Calculated properties

1. TaSi2 in Cmcm: rev-vdW-DF2 density of states within about 0.2 eV of the Fermi energy 0.410 states/eV per atom
2. GaAlN2 in Cm, +1.5% axial strain in the [100] direction: r2SCAN+D4 mean clamped-ion dielectric constant 4.787, n_avg (long-wavelength limit, mean over directions) 2.188 [observed: Al0.5Ga0.5N (alloy, P63mc): electronic permittivity = 4.4 (film, in the basal plane, infrared ellipsometry)]
3. Na2AcYSe4 in P2/m: HSE06 hybrid DFT calculated direct gap E_g,dir 2.979 eV
4. La2PtAl3 in R-3m: MS2 formation energy per atom -0.8 eV atom⁻¹
5. half-Heusler TiIrAs in F-43m: DFT-LDA conduction-band effective mass 0.57 m_0
6. In4AlPAs4 in Imm2, under 1.5 GPa pressure: DFT-LDA (remark: doubtful: the gap is so narrow that the bands may be crossed or inverted) calculated direct gap E_g,dir 0.103 eV
7. Hf3BN in R3m: r2SCAN meta-GGA formation energy per atom -1.0 eV atom⁻¹
8. Cu2SiS3 in Cmc21, +0.75% equibiaxial strain in (010): HISS calculated energy band gap 2.8 eV [observed: unstrained Cu2SiS3 (Cc): band gap = 2.56 eV (powder)]
9. GeSi5C5Sn in P3m1, under 5 GPa pressure: r2SCAN meta-GGA unit-cell parameter a 3.211 Å, c 16.47 Å, ρ_calc 4.423 g/cm^3, average distance from each atom to its closest neighbor 1.926 Å, shortest center-to-vertex distance in the C coordination polyhedron 1.820 Å, largest C–ligand distance in the first coordination shell 2.177 Å
10. YNiInSi2 in I-4m2: r2SCAN meta-GGA density of states within about 0.2 eV of the Fermi energy 0.392 states/eV per atom
11. Ga7P2As2Sb3 in R3m: r2SCAN meta-GGA ρ_calc 5.143 g/cm^3, average distance from each atom to its closest neighbor 2.464 Å, unit-cell parameter a 4.109 Å, c 70.55 Å, average nearest-neighbor distance at the 4-coordinate Ga site 2.520 Å
12. wurtzite-kesterite Cu2ZnSiS4, +0.75% equibiaxial strain in (001): PET-MAD-S 1.6+D3(BJ) (machine-learned potential) atomic volume 18 Å³/atom [observed: unstrained Cu2ZnSiS4 (Pmn21): volume = 18.26 Å³/atom (296 K, diffraction)]